RbBC4N4 (I41/a): theory against experiment

Lattice constant a
- calculated, r2SCAN meta-GGA: 7.119 Å
- lab: 7.135 Å (X-ray diffraction)

Density
- calculated, r2SCAN meta-GGA: 1.79 g/cm³
- calculated, r²SCAN+rVV10: 1.67 g/cm³
- lab: 1.764 g/cm³ (tetragonal, calculated from X-ray cell)

Lattice constant c
- calculated, r2SCAN meta-GGA: 14.63 Å
- lab: 14.82 Å (X-ray diffraction)